{"compound": "hcp Mn", "space_group": "P63/mmc", "method": "PBE", "mean atomic volume [Å3/atom]": 10.7, "expt.": "Mn (I-43m): volume = 12.20 Å³/atom (diffraction)"}